First-principles data

Compound  Symmetry  System  Theory  Atomic volume [Å³/atom]  experiment
orthorhombic Zn₃Co₆Si₂Ge  Cmmm, No. 65  +2% biaxial strain parallel to (001)  OFR2  11.1  -
orthorhombic ordered YHf₀.₅Ti₁.₅Ir₂  C222, No. 21  +0.8% strain applied along the [100] axis  PBEsol  19.4  -
cubic PtZnSb  F4̄3m, No. 216  -  r2SCAN  19.8  -
A15 Nb₃Si  -  -  HSE12s  16.4  Nb3Si (Pm-3m): volume 18.79 Å³/atom (diffraction)
AgBi3S6  P-1  -0.8% uniaxial strain along [010]  optPBE-vdW  25.5  -
cubic Fe₅Hf  F4̄3m, No. 216  +3.6% strain applied along the [110] axis  PET-OMat-S (machine-learned potential)  13.1  -
Pd2ZnAl  P4/mmm  -  MS-B86bl  14.1  -
orthorhombic ordered Ge₀.₅Si₂.₅C  Amm2, No. 38  -  PBEsol  15.0  -
PdNiCuAl  I-4m2  -  PBEsol  12.4  -
rhombohedral RhV₂C  R3m, No. 160  -  HISS  11.0  -
tetragonal ordered NbNiSi₀.₂₅Ge₀.₇₅  I4mm, No. 107  -0.75% strain applied along the [110] axis  r2SCAN  14.0  -
hexagonal Ni₂Ge  P6₃/mmc, No. 194  -2% biaxial strain parallel to (0001)  MS-PBEl  11.2  -